DFT results

With MACE-MPA-0+D3(BJ) (machine-learned potential), we obtain for monoclinic ZrSnS$_4$ (space group P2/m) a volume of 22.4 Å³/atom.
With DFT-r2SCAN, we obtain for tetragonal MgTe$_3$ (space group P$\bar{4}$2$_1$m) a computed energy band gap of 1.18 eV.
With DFT-PBEsol, we obtain for orthorhombic Th$_2$CoN$_3$(100) surface (space group Immm) (film thickness 3.5 Å) (remark: doubtful) a total magnetic moment per atom of 0.13 Bohr magnetons per atom.
Calculations on orthorhombic Mo$_2$CoNi(110) surface (space group Pmmm) (film thickness 8.6 Å) with DFT-PBE yield a work function φ of 4.90 eV.
With rVV10, we obtain for a 2D form of monoclinic ordered Sn$_{0.5}$Ge$_{0.5}$Sb$_2$Se$_4$ (space group C2/m) (1-layer) a formation energy of -0.23 eV/atom.
Calculations on tetragonal ordered PbSi$_{1.5}$Ge$_{2.5}$ (space group I$\bar{4}$m2) with DFT-r2SCAN yield a formation energy of 0.18 eV/atom.
Calculations on monoclinic ordered Mg$_{0.4}$Hg$_{0.4}$Zn$_{0.2}$Te (space group Cm) with DFT-PBEsol yield a hole effective mass m$_h$* harmonically averaged over directions of 0.171 m0.
With DFT-PBEsol, we obtain for a 2D form of trigonal Si$_3$H (space group P$\bar{3}$m1) (1-layer) an ionization potential of 4.60 eV.
Calculations on ZnCd7Te8 (space group P3m1) with PBE0@PBE yield a computed energy band gap of 2.26 eV.
With PBE+D3(BJ), we obtain for a neutral Mo-site vacancy (site 2 of 2) in trigonal TiMo$_2$PtS$_8$ (space group P3m1) (36-atom supercell, elemental reference states) an E$_{form}$ of 6.19 eV.
With rev-vdW-DF2, we obtain for a 2D form of orthorhombic lead monoselenide (PbSe) (space group Cmcm) (1-layer) an avg. NN distance r$_{NN}$ of 2.818 Å, a distance between the outermost atomic planes of 2.845 Å and an a of 4.376 Å.
Calculations on monoclinic In$_2$Al$_5$AsP$_6$ (space group Cm) with DFT-PBEsol (remark: doubtful) yield an electron effective mass of 0.33 m0.
Calculations on rhombohedral sodium bismuth disulfide (NaBiS$_2$) (space group R$\bar{3}$m) with DFT-HSE06 yield a computed E$_g$^dir of 2.283 eV. When NaBiS2 (alloy, Fm-3m) is measured, the band gap is 1.4 eV (nanostructure, optical absorption).
Calculations on the (11-20) surface of SiGe (space group P3m1) (4.0 Å film, hydrogen-capped) with r2SCAN+SOC (remark: doubtful: it includes the strain energy of another functional's geometry) yield an excess energy per unit surface area vs. the bulk and free H$_2$ molecules of 0.215 J m-2.
Calculations on a neutral C vacancy (site 1 of 4) in Ta7NbC8 (space group C2/m) (32-atom cell) with DFT-PBE yield an average displacement of first-nearest-neighbor atoms away from the defect site of 0.053 Å and a largest host-atom relaxation distance of 0.062 Å.
With DFT (LDA), we obtain for hexagonal ordered Zr$_{0.5}$Ti$_{0.5}$N(11$\bar{2}$0) surface (space group P$\bar{6}$m2) (film thickness 9.1 Å) (remark: doubtful: it includes the strain energy of another functional's geometry) a γ$_{surf}$ of 2.86 J m-2.
With DFT-PBE, we obtain for trigonal ordered Cd$_{0.5}$Hg$_{0.5}$Se$_{0.5}$Te$_{0.5}$ (space group P3m1) (remark: without LO-TO splitting) a highest phonon wavenumber at q = 0 (without LO–TO splitting) of 149 cm^-1.
With DFT-PBEsol, we obtain for the (001) surface plane of molybdenum (Mo) (film thickness 12.6 Å) (remark: doubtful: it includes the strain energy of another functional's geometry) a γ$_{surf}$ of 3.57 J m-2. Measurements on Mo (Im-3m) find a mean surface energy of 1.96 J/m² (solid at melting point).
With DFT-PBEsol, we obtain for the (10$\bar{1}$0) surface plane of niggliite (PtSn) (film thickness 7.1 Å) a work function φ of 4.38 eV.
With DFT-PBEsol, we obtain for a neutral N antisite on the P site in trigonal Ga$_2$Al$_2$N$_3$P (space group P3m1) (32-atom supercell, elemental reference states) an E$_{form}$ of -2.31 eV.
With r2SCAN0, we obtain for rhombohedral Y$_3$ScO$_6$ (space group R3) a computed largest eigenvalue gap in the neighborhood of the Fermi level of 7.330 eV and a computed electronic gap between occupied and empty levels of 7.330 eV.
Calculations on a neutral Hf vacancy in HfTe5 (space group Cmcm) (36-atom cell) with DFT-HSE06 (remark: doubtful: the step to a band edge, which was taken from another method's bands, may not hold here) yield a computed electronic gap between occupied and empty levels of 0.000 eV.
Calculations on a 2D form of Bi$_2$Sb$_4$Te$_5$Se$_4$ with DFT-HSE06 (remark: doubtful: it includes the strain energy of another functional's geometry) yield an enthalpy of mixing from the two-dimensional end members Bi$_2$Sb$_4$Te$_9$ and Bi$_2$Sb$_4$Se$_9$ of the same structure type of 11.49 meV per atom.
With DFT-PBEsol, we obtain for the (001) surface plane of orthorhombic strontium zirconium oxide (SrZrO$_3$) (space group Pnma) (film thickness 11.5 Å) an ionization potential of 5.84 eV.
With DFT-PBEsol, we obtain for a neutral O-site vacancy (site 2 of 3) in orthorhombic ordered Sn$_{0.25}$Si$_{0.75}$O$_2$ (space group Immm) (36-atom supercell, elemental reference states) an E$_{form}$ of 3.86 eV.
With PET-OMat-S (machine-learned potential), we obtain for cubic TaFe$_3$ (space group Fm$\bar{3}$m) a volume of 12.9 Å³/atom.
With PBE+D3(BJ), we obtain for a 2D form of monoclinic ordered W$_{0.5}$Mo$_{0.5}$Se$_2$ (space group C2/m) (2L) an electron affinity of 3.85 eV.
With PW91, we obtain for TlSe-type thallium indium telluride(101) surface (space group I4/mcm) (film thickness 5.4 Å) an ionization potential of 4.80 eV.
Calculations on Br replacing Se (site 2 of 3) in trigonal HfSnSSe$_3$ (space group P3m1) (Br doping level: 8.33%) with PBE0 yield a computed largest eigenvalue gap in the neighborhood of the Fermi level of 0.863 eV and a computed electronic gap between occupied and empty levels of 0.000 eV.
Calculations on tetragonal Hf$_4$CN$_3$ (space group I4/mmm) with DFT-r2SCAN yield a formation energy of -1.84 eV/atom.
Calculations on a neutral Ta vacancy in Ba3SrTa2O9 (space group P-3m1) (30-atom cell) with DFT (LDA) (remark: doubtful) yield a highest spin moment of any atom of 0.697 Bohr magnetons.
With DFT-PBE, we obtain for a neutral lattice vacancy in hcp aluminium (space group P6$_3$/mmc) (biaxially strained by -2.4% in the (0001) plane, cell of 36 atoms) an average displacement of first-nearest-neighbor atoms away from the defect site of -0.037 Å and a largest host-atom relaxation distance of 0.045 Å.